{"compound": "cubic MoRe", "space_group": "Pm-3m", "method": "PBE", "remark": "doubtful; without LO-TO splitting", "highest Γ-point phonon frequency [cm^-1]": 65}
{"compound": "ω-Ta", "space_group": "P6/mmm", "method": "PBEsol", "remark": "without LO-TO splitting", "highest Γ-point phonon frequency [cm^-1]": 157}
{"compound": "orthorhombic Ba3CdSn4O12", "space_group": "Pmm2", "method": "MACE-MPA-0 (machine-learned potential)", "remark": "without LO-TO splitting", "highest Γ-point phonon frequency [cm^-1]": 685}
{"compound": "tetragonal TiCu", "space_group": "P4/nmm", "system": "-1.5% (001) biaxial strain", "method": "EAM (force field)", "remark": "without LO-TO splitting", "highest Γ-point phonon frequency [cm^-1]": 273}
{"compound": "hexagonal SrIn2As2", "space_group": "P6_3/mmc", "system": "uniaxial ε_[11-20] = -3.6%, ε⊥ = 0", "method": "MACE-MPA-0 (machine-learned potential)", "remark": "without LO-TO splitting", "highest Γ-point phonon frequency [cm^-1]": 196}
{"compound": "SiGe", "space_group": "Pmm2", "system": "+3% biaxial strain in the (001) plane, other dimensions held", "expt.": "Si0.5Ge0.5 (diamond-type random alloy, Fd-3m): highest zone-centre phonon 490 cm⁻¹ (film, 300 K, Raman scattering)", "method": "PET-MAD-S 1.6 (machine-learned potential)", "remark": "without LO-TO splitting", "highest Γ-point phonon frequency [cm^-1]": 443}
{"compound": "hexagonal lanthanum oxide", "system": "+1.5% (0001) biaxial strain", "expt.": "unstrained La2O3 (P-3m1): highest zone-centre phonon 408 cm⁻¹ (single crystal, Raman spectroscopy)", "method": "PBEsol", "remark": "without LO-TO splitting", "highest Γ-point phonon frequency [cm^-1]": 435}
{"compound": "rhombohedral WCoAl10", "space_group": "R-3", "method": "EAM (force field)", "remark": "without LO-TO splitting", "highest Γ-point phonon frequency [cm^-1]": 300}
{"compound": "dhcp Al", "space_group": "P63/mmc", "system": "+1.5% shear strain between [1-100] and [11-20]", "method": "PET-MAD-S 1.6 (machine-learned potential)", "remark": "without LO-TO splitting", "highest Γ-point phonon frequency [cm^-1]": 339}
{"compound": "RbZn2AsS", "space_group": "I-4m2", "method": "PBE+D3(BJ)+U", "remark": "without LO-TO splitting", "highest Γ-point phonon frequency [cm^-1]": 352}
{"compound": "tetragonal Li2BiH5", "space_group": "I4/m", "method": "SevenNet-l3i5+D3(BJ) (machine-learned potential)", "remark": "doubtful: it relaxed to a cell whose proportions differ from the given one's by over 8%; without LO-TO splitting", "highest Γ-point phonon frequency [cm^-1]": 1462}
{"compound": "MgHfP2", "space_group": "R-3m", "method": "PET-OMAD-S (machine-learned potential)", "remark": "without LO-TO splitting", "highest Γ-point phonon frequency [cm^-1]": 330}
{"compound": "cubic perovskite barium zirconate", "system": "at p = 6 GPa", "expt.": "BaZrO3 (cubic perovskite, Pm-3m) at ambient pressure: highest zone-centre phonon 516 cm⁻¹ (single crystal, infrared reflectivity with Kramers-Kronig analysis)", "method": "PET-OMat-S (machine-learned potential)", "remark": "without LO-TO splitting", "highest Γ-point phonon frequency [cm^-1]": 513}
{"compound": "orthorhombic Na2SiO3 (sodium metasilicate)", "space_group": "Cmc2_1", "method": "PBEsol", "remark": "without LO-TO splitting", "highest Γ-point phonon frequency [cm^-1]": 998}
{"compound": "NbSe2 (niobium diselenide)", "system": "freestanding sheet, in-plane εxx = εyy = +0.5%", "method": "PBE", "remark": "without LO-TO splitting", "highest Γ-point phonon frequency [cm^-1]": 282}
{"compound": "trigonal Sn3C3Si2", "space_group": "P3m1", "method": "PET-OMAD-S (machine-learned potential)", "remark": "doubtful: it relaxed to a cell whose proportions differ from the given one's by over 8%; without LO-TO splitting", "highest Γ-point phonon frequency [cm^-1]": 790}